Simulation summary

formula; symmetry; functional; remark; result; measured
Ca4PrO(BO3)3; Cm; B3LYP; 4f levels left out; calculated Eg 6.30 eV; -
tetragonal Mo1 O5 V1; No. 85; r2SCAN+rVV10; -; volume 12.7 Å3/atom; volume 13.30 Å³/atom (diffraction)
hexagonal Au1 Eu1 Sb1; No. 194; r2SCAN, corrected for spin-orbit coupling; -; ΔHf -1.00 eV/atom; -
Ti5Si3; P63/mcm; HSE06+D3; -; "lattice constant a 7.294 Å; length of lattice vector c 4.989 Å"; a = 7.47, c = 5.16 Å (D8_8, Mn5Si3 type)
double perovskite Ba2ZnWO6; -; BEEF-vdW; -; calculated smallest direct gap 3.13 eV; -
orthorhombic CaZrO3; Pnma; PBEsol; -; bulk modulus B 160 GPa; bulk modulus 154 GPa (high-pressure diffraction)
Ni; Fm-3m; BLYP; -; bulk modulus B 170 GPa; bulk modulus 188 GPa (fcc, 0 K)
gray antimony (Sb); -; revPBE+D3; -; bulk modulus B 51 GPa; bulk modulus 42 GPa (trigonal)